crystal	space group	case	functional	remark	result	lab value
intermetallic W₃Mo₃Co₇	No. 160	in the Nb₃Mo₃Co₇ lattice	DFT (LDA)	-	avg. NN distance r_NN 2.454 Å; first-shell ⟨d⟩ at the W site 2.776 Å	-
indium zinc arsenide (InZnAs)	No. 216	-	SevenNet-l3i5 (machine-learned potential)	-	V/N 25.0 A^3/atom	-
TiBiFe2O6	R3	+1.6% uniaxial strain along [1-100]	DFT (PBEsol)	not the ground state	V/N 11.5 A^3/atom	-
CsPbBr₂I	No. 74	Imma site ordering	DFT (PBEsol)	-	formation energy per atom -1.33 eV per atom	-
manganese cobalt silicide (Mn₃CoSi₄)	No. 146	[0001] axis strained uniaxially by -1%	DFT (PBE)	-	density of states within about 0.2 eV of the Fermi energy 0.628 states/eV per atom; spin polarization around the Fermi energy -23.14 %; maximum local spin moment 0.668 μ_B; E(ε) − E(0) 1.203 meV per atom; uniaxial stress (tension positive) -3.405 GPa	-
Ba2CoMoO6	Fm-3m	-	DFT (r2SCAN)	-	density of states within about 0.2 eV of the Fermi energy 0.465 states/eV per atom; spin polarization around the Fermi energy -100 %; maximum local spin moment 2.713 μ_B	ordered moment = 2 μB (for Co, 4 K, neutron diffraction)
Cs₂TiGe₃O₉	No. 176	biaxially strained by +1.5% in the (0001) plane	DFT (PBE)	-	E(ε) − E(0) 2.007 meV per atom; ⟨σ_∥⟩ (tension positive) 1.507 GPa	-
TiHfCN	No. 123	-	PET-OMAD-S (machine-learned potential)	-	elastic constant C44 141.9 GPa	-